Computed values

When La₄InSnPb₄ intermetallic (space group P4/m) is calculated with DFT (r2SCAN), the N(E) within ~0.2 eV of EF is 0.517 states/eV per atom.
When marcasite-type RuP2 (space group Pnnm) (at 8 GPa) is calculated with DFT (PBEsol), the average volume per atom is 13.8 Å³/atom. Experiment gives RuP2 (Pnnm) at ambient pressure a volume of 14.42 Å³/atom (diffraction).
When zirconium titanium platinum silicide (Zr₂TiPtSi₄) (space group Pm) (-1% biaxial strain in the (001) plane) is calculated with DFT (r2SCAN), the largest Ti–ligand distance in the first coordination shell is 3.267 Å and the strain component in the direction normal to (001) is 1.232 %.
When α-SeBr is calculated with rev-vdW-DF2 (remark: doubtful), the calculated electronic band gap is 0.79 eV.
When ordered Cd₀.₅Hg₀.₅S₀.₅Se₀.₅ (space group P3m1) is calculated with PET-OMAD-S (machine-learned potential), the compression modulus is 54 GPa.
We ran revPBE on VMo2N3 (space group P-3m1) (remark: doubtful: it includes the strain energy of another functional's geometry) and found that its configurational energy (P6̄m2 ordering taken as zero) is -11.56 meV/atom.
When NbW3Se5Te3 (space group Cm) (+2% biaxial strain in the (100) plane) is calculated with rev-vdW-DF2, the strain-induced change in total energy is 9.942 meV/atom and the mean in-plane stress σ∥ (positive = tensile) is 3.316 GPa.
We ran DFT (r2SCAN) on Li₂HgPb intermetallic (space group P6₃/mmc) and found that its heat of formation is -0.27 eV per atom.
We ran DFT (PBE) on Ba3HfF10 (space group Pmmm) (on the lattice of Pb3HfF10) and found that its mean nearest-neighbour distance is 2.343 Å and its average distance from the Ba site to the atoms in its nearest-neighbour shell is 2.752 Å.
When lead germanide (PbGe) (space group P6₃/mmc) (at 4.5 GPa) is calculated with DFT (PBE) (remark: doubtful), the unit-cell parameter c is 7.671 Å.
We ran DFT (r2SCAN) on AlCu (space group P4/mmm) (remark: doubtful: it relaxed to a cell whose proportions differ from the given one's by over 8%) and found that its N(E) within ~0.2 eV of EF is 0.272 states/eV per atom and its average Fermi velocity is 9.395 10⁵ m/s.
When gold aluminum oxide (AuAlO₂) (space group P4/mmm) is calculated with DFT-LDA, the average Fermi velocity is 2.069 10⁵ m/s.
When SnSi4C5 (space group Cm) (-1% uniaxial strain along [010]) is calculated with PET-OMAD-S (machine-learned potential), the average volume per atom is 11.2 Å³/atom.
When ordered MoS₀.₅SeTe₀.₅ (space group P3m1) (+0.5% biaxial strain in the (0001) plane) is calculated with PBE+D3(BJ), the strain-induced change in total energy is 0.583 meV/atom and the mean in-plane stress σ∥ (positive = tensile) is 1.062 GPa.
When hafnium molybdenum selenide (HfMoSe₄) (space group P2/m) (on the lattice of HfVSe4) is calculated with LDA (VWN), the N(E) within ~0.2 eV of EF is 0.631 states/eV per atom and the maximum local spin moment is 0.000 μB.
We ran DFT (PBE) on ordered Si₂.₅Ge₁.₅C (space group I4̄m2) and found that its N(E) within ~0.2 eV of EF is 0.073 states/eV per atom.
When zinc-blende GaAs (-1.5% biaxial strain in the (001) plane) is calculated with GFN1-xTB (tight binding), the strain-induced change in total energy is 2.899 meV/atom and the mean in-plane stress σ∥ (positive = tensile) is -1.330 GPa.
When rutile HfO₂ is calculated with DFT (PBEsol), the calculated direct band gap is 3.922 eV. In the lab, HfO2 (monoclinic, P21/c) shows a smallest direct gap of 5.61 eV (powder, 300 K, diffuse reflectance).
We ran DFT (PBEsol) on Al₇As₆Sb (space group I4̄m2) (on the lattice of Ga7As6Sb) and found that its mean nearest-neighbour distance is 2.471 Å and its average nearest-neighbor distance at the 4-coordinate Al site is 2.481 Å.
When titanium platinum palladium silicide (Ti₂PtPdSi₂) (space group Pmn2₁) is calculated with DFT (r2SCAN), the calculated electronic band gap is 0.00 eV.
We ran optB88-vdW on Nb₃MoS₄Se₄ (space group Pm) (remark: doubtful) and found that its N(E) within ~0.4 eV of EF is 0.584 states/eV per atom.
We ran MACE-MPA-0 (machine-learned potential) on ordered Ge₀.₅Si₀.₅O₂ (space group P2₁) and found that its average volume per atom is 15.9 Å³/atom.
When NaMgBi intermetallic (space group P4/nmm) is calculated with DFT (PBEsol), the elastic constant C33 is 46.23 GPa, the elastic constant C44 is 10.65 GPa, the Hill-averaged Poisson ratio is 0.271, the aggregate compressional wave velocity VP is 2.994 km s⁻¹, the speed of sound (shear waves, polycrystal) is 1.679 km s⁻¹ and the elastic Debye temperature θD is 182.2 K.
We ran HSE06@PBE on tetragonal K2SnBr6 (space group P4/mnc) (+1% uniaxial strain along [100]) and found that its calculated electronic band gap is 2.56 eV.
When MoPtS4 (space group P-6m2) (+1.6% uniaxial strain along [11-20], other dimensions held) is calculated with DFT (PBE), the N(E) within ~0.2 eV of EF is 0.515 states/eV per atom.
When ordered NbSe₁.₅Te₀.₅ (space group P3̄m1) (P-3m1 order with 20% unlike pairs) is calculated with PBE+D3(BJ), the N(E) within ~0.4 eV of EF is 0.739 states/eV per atom and the relative energy vs. the P3m1 ordering with 20% heteroatomic pairs is 1.385 meV/atom.
We ran SCAN on Ga₄Al₄N₇P (space group Cm) (remark: doubtful: it includes the strain energy of another functional's geometry) and found that its heat of formation is -0.95 eV per atom.
We ran PBE+D3(BJ) on BiAs₃SeTe₅ (space group Cm) (on the lattice of BiSb3SeTe5) and found that its DOS(EF) is 0.085 states/eV per atom.
When hexagonal SrMnO₃ (space group P6₃/mmc) (-4.5% biaxial strain in the (0001) plane, other dimensions held) is calculated with CHGNet 0.3.0 (machine-learned potential) (remark: not the ground state), the strain-induced change in total energy is 41.31 meV/atom and the mean in-plane stress σ∥ (positive = tensile) is -14.11 GPa.
We ran DFT (r2SCAN) on BaCu2Se2 (space group I4/mmm) and found that its average volume per atom is 21.7 Å³/atom. In experiments on it, the volume is 21.52 Å³/atom (diffraction).
When Sc₄Zr₂Ni₂In intermetallic (space group Immm) is calculated with DFT (PBE), the average volume per atom is 20.4 Å³/atom.
When GeBiSbSe₄ (space group R3m) (+1.5% biaxial strain in the (0001) plane, other dimensions held) is calculated with DFT-LDA, the calculated electronic band gap is 0.00 eV.